DFT results

formula	symmetry	case	functional	remark	result	experiment
ordered MgSe$_{0.4}$Te$_{0.6}$	Cm	-	WC	-	calculated band-gap energy 2.20 eV	-
InGaN2	P4/mmm	at 5 GPa	SevenNet-l3i5 (machine-learned potential)	-	average volume per atom 11.4 Å3/atom	-
cupric oxide	P4$_2$/mmc	-	PET-OMAD-S (machine-learned potential)	-	average volume per atom 10.7 Å3/atom	CuO (C2/c): volume = 10.13 Å³/atom (diffraction)
Ag$_2$HfMoF$_{12}$	Cmmm	+1% uniaxial strain along [010]	rev-vdW-DF2	-	strain energy 0.016 meV/atom; stress along the uniaxial loading direction (positive for tension) 0.161 GPa	-
sodium chloride	-	+1.5% uniaxial strain along [111]	GGA-PBEsol	-	average volume per atom 22.0 Å3/atom	unstrained NaCl (Fm-3m): volume = 22.43 Å³/atom (diffraction)
silver(I,III) oxide	P4$_2$/mmc	+0.8% biaxial strain in the (001) plane	r²SCAN	-	average volume per atom 14.6 Å3/atom	unstrained AgO (C2/c): volume = 13.31 Å³/atom (diffraction)
VAu$_4$	I4/m	-2.4% biaxial strain in the (110) plane	SevenNet-l3i5 (machine-learned potential)	-	strain energy 5.716 meV/atom; mean biaxial stress (tension positive) -2.127 GPa	-
delafossite copper indium oxide	-	-	GGA-PBEsol	-	frequency of the lowest Γ-point optical mode (negative values denote imaginary frequencies) 125.1 1/cm	-
CuPt-ordered InAs$_{0.5}$Sb$_{0.5}$	-	+1.5% biaxial strain in the (10-10) plane	GGA-PBEsol	-	unit-cell parameter a 4.438 Å; cell parameter along the c axis 22.21 Å; mass density 5.533 g cm⁻³; mean nearest-neighbour (NN) spacing 2.700 Å; minimum first-shell distance around Sb 2.785 Å; longest Sb bond length in the first coordination shell 2.852 Å	-
ordered Ta$_{0.4}$Nb$_{0.6}$N	C2/m	-	LDA	doubtful: it includes the strain energy of another functional's geometry	E$_{form}$ -1.36 eV atom⁻¹	-
BiSbSe$_2$Te	R3m	-	PBE+D3(BJ)	-	unit-cell parameter a 4.171 Å; cell parameter along the c axis 28.75 Å; mass density 7.085 g cm⁻³; mean nearest-neighbour (NN) spacing 2.907 Å	a = 4.16, c = 29.41 Å (powder XRD of crushed crystals)
6H-zinc sulphide	-	started as P63mc	r2SCAN+D4	-	average volume per atom 19.4 Å3/atom	ZnS (4-layer polytype, P63mc): volume = 19.81 Å³/atom (diffraction)
ordered Ge$_{0.1}$Si$_{0.9}$	R3m	-0.8% uniaxial strain along [0001]	GGA-PBEsol	-	calculated band-gap energy 0.37 eV	-
ordered Sn$_{0.5}$Si$_{0.5}$O$_2$	F-43m	-	GGA-PBE	-	frequency of the lowest Γ-point optical mode (negative values denote imaginary frequencies) -120.9 1/cm; one-third of the trace of the high-frequency dielectric tensor 2.247; static refractive index n(0) averaged over directions 1.499; birefringence (n$_e$ − n$_o$) 0.000	-
HgMn$_3$Te$_4$	P-3m1	-	LDA	-	density of states N(E) averaged over approximately E$_F$ ± 0.2 eV 0.695 states/eV per atom; spin polarization P close to the Fermi level -7.29 %; largest local magnetic moment (spin contribution) 3.476 μB	-
Sr$_2$Cu$_3$O$_4$Br$_2$	I4/mmm	-	vdW-DF	-	calculated band-gap energy 0.00 eV	-